crystal, space group, case, functional, remark, result, lab value
CaBrCl, "P2/m, no. 10", under biaxial strain of +2.4% in the (001) plane, rSCAN, -, electron effective mass m* 0.58 mₑ, -
ZnS, "P63mc, no. 186", "initially P63mc, polymorph 1", LDA, doubtful: it includes the strain energy of another functional's geometry, ΔH_f -0.9 eV atom⁻¹, "ZnS (sphalerite, F-43m): formation enthalpy = -205.98 kJ/mol (298.15 K)"
Bi2S3, "C2/m, no. 12", -, PBE+D3(BJ), -, density 6.560 g/cc; mean NN distance 2.680 Å; cell parameter a 14.35 Å; lattice parameter b 3.971 Å; c-axis lattice parameter 9.187 Å; lattice parameter β (conventional cell) 95.84 degrees, "Bi2S3 (orthorhombic, Pnma): density = 6.78 g/cm³ (298 K)"
rhombohedral perovskite GaLaO3, -, under biaxial strain of +2.4% in the (0001) plane, PBE, without LO-TO splitting, highest Γ-point phonon frequency 616 1/cm, -
KCaZrBiO6, "F-43m, no. 216", -, PBEsol, without LO-TO splitting, highest Γ-point phonon frequency 802 1/cm, -
ZrZnSi, "P-62m, no. 189", -, MACE-MPA-0 (machine-learned potential), -, ΔH_f -0.5 eV atom⁻¹, -
hcp Zr, -, -, vdW-DF2, -, volume 25 Å³/atom, volume = 23.28 Å³/atom (diffraction)
Cs2TiCl6, Fm-3m, -, GW (G₀W₀@PBEsol), -, calculated VBM–CBM gap 5.0 eV, "Cs2TiCl6 (Fm-3m): optical gap = 2.54 eV (film, optical absorption onset)"
Zr2Ti2Ge3Si5, "C2, no. 5", -, PET-OMat-S (machine-learned potential), -, frequency of the lowest Γ-point optical mode (negative values denote imaginary frequencies) 108.6 1/cm, -
Ta2RuN3, "P-6, no. 174", using the Ta2NbN3 cell parameters, optB88-vdW, -, "near-Fermi-level density of states (DOS, window half-width ≈ 0.2 eV) 0.714 states/eV per atom", -
HfPbGeSiO8, P-1, -, LAK, -, orientationally averaged effective hole mass (harmonic average) 1.704 mₑ, -
Cd2SeTe, P-4m2, -, PBEsol, -, volume 31 Å³/atom, -